At the LDA level, tetragonal Zr2ScAg in No. 99 shows a DOS within ~0.2 eV of EF of 1.196 states/eV per atom and an average Fermi velocity of 2.218 10⁵ m/s.
According to HSE, monoclinic CdBr3 in No. 5 has a V/N of 41 Å^3/atom.
According to HSE, Mg4IrPtSi2 in P-6m2 (on the lattice of Mg4IrPtAl2) has a theoretical bandgap of 0.0 eV.
At the GGA-PBEsol level, orthorhombic TiBa2OS3 in No. 71 shows a V/N of 22 Å^3/atom.
At the HSE level, trigonal GaB2P3 in No. 156 shows a compression modulus of 131 GPa.
At the r²SCAN level, tetragonal AgPd2Mg in No. 123 (on the lattice of MgPd2Zn) shows a phonon-limited basal-plane resistivity at room temperature of 2.558 μΩ-cm, a phonon-limited resistivity along the c axis at room temperature of 2.675 μΩ-cm, a total EPC strength λ of 0.107 and an electron mean free path at room temperature of 46.03 nm.
According to HSE, tetragonal Ga2AuTi in No. 123 has a compression modulus of 130 GPa.
According to PET-OMat-S (machine-learned potential), rhombohedral ErCsS2 in No. 166 (+2.4% biaxial strain in the (0001) plane) (remark: without LO-TO splitting) has a highest Γ-point phonon frequency of 254 cm⁻¹.
At the GGA-PBEsol level, HfNi5Al4 in P4/mmm shows a lowest zone-centre optic mode frequency (negative when imaginary) of 74.85 cm⁻¹, a phonon-limited basal-plane resistivity at room temperature of 10.94 μΩ-cm, a phonon-limited resistivity along the c axis at room temperature of 15.87 μΩ-cm, a total EPC strength λ of 0.447 and an electron mean free path at room temperature of 8.661 nm.
According to GGA-PBEsol, trigonal Ti5NbC6 in No. 164 has a C33 of 502.4 GPa, a C44 of 202.2 GPa, a νH of 0.216, a speed of sound (longitudinal, polycrystalline) of 9.809 km/s, a transverse sound velocity vt of the polycrystalline aggregate of 5.904 km/s and a θD from the mean sound velocity of 899.5 K.
At the r²SCAN level, hexagonal MnCd2S3 in No. 186 (remark: not the ground state; without LO-TO splitting) shows a highest Γ-point phonon frequency of 324 cm⁻¹.
At the HSE level, trigonal HgSe in No. 154 (-2.25% uniaxial strain along [1-100], other dimensions held) shows a mean nearest-neighbour distance of 2.489 angstrom, a min. Se–1NN distance of 2.489 angstrom and a maximum first-shell bond length around selenium of 2.491 angstrom.
At the HSE level, cubic AlNi4Lu in No. 216 shows a theoretical bandgap of 0.0 eV.
Measurements on unstrained Ag (Fm-3m) find a volume of 17.06 Å³/atom (diffraction). According to PET-MAD-S 1.6 (machine-learned potential), cubic Ag in No. 225 (-1% uniaxial strain along [110]) has a V/N of 17 Å^3/atom.
At the SG4 level, monoclinic Tl2LaAcSe3S in No. 6 shows a highest zone-center phonon frequency of the computed cell of 205.2 cm⁻¹ and an energy relative to the composition-weighted average of AcLaTl2Se4 and AcLaTl2S4 in their P2/m forms of 2.609 meV per atom.
At the PET-OMAD-S (machine-learned potential) level, tetragonal Ga5AsSb4 in No. 119 shows a Hill-averaged shear modulus GH of 27.95 GPa, an isotropic Young's modulus in the Voigt–Reuss–Hill (VRH) scheme of 70.90 GPa, a C11 of 94.10 GPa, a C12 of 21.11 GPa, a C13 of 38.41 GPa and a C33 of 75.13 GPa.
At the GGA-PBEsol level, rhombohedral CaSrS2 in No. 166 shows a lowest zone-centre optic mode frequency (negative when imaginary) of 130.9 cm⁻¹, a mean clamped-ion dielectric constant of 5.040, a long-wavelength index of refraction (isotropic average) of 2.245 and a ne − no of 0.004.
At the r2SCAN+SOC level, LuAuOSe in Cmme (remark: doubtful) shows a hole effective mass mh* harmonically averaged over directions of 0.236 m₀.
At the TPSS level, monoclinic Al2CuSe3Br in No. 8 shows an electron effective mass m* of 0.20 m₀.
According to r²SCAN, orthorhombic InIr2Y2 in No. 71 has a maximum first-shell bond length around iridium of 3.325 angstrom.
At the r²SCAN level, Y2AlN3 in Immm (+2.4% biaxial strain in the (010) plane) shows a maximum first-shell bond length around nitrogen of 2.510 angstrom and a lattice strain Δd/d0 of the (010) planes of -1.696 %.
At the r²SCAN level, tetragonal InNiY2 in No. 123 (remark: doubtful) shows an average Fermi velocity of 4.756 10⁵ m/s.
According to HSE, AgCu2GaS4 in I-42m (remark: doubtful: it includes the strain energy of another functional's geometry) has a formation energy from the elements of -0.3 eV/atom.
In the lab, CdCu2GeTe4 (I-42m) shows a = 6.13 Å and a density of 6.12 g/cm³ (stannite, 300 K, X-ray). According to r²SCAN, tetragonal CdCu2GeTe4 in No. 121 has a unit-cell edge length a of 6.182 angstrom, a c-axis length of 12.00 angstrom, a calculated density of 5.958 g/cm³, a mean nearest-neighbour distance of 2.614 angstrom, a min. Cu–1NN distance of 2.572 angstrom and a maximum first-shell bond length around copper of 2.572 angstrom.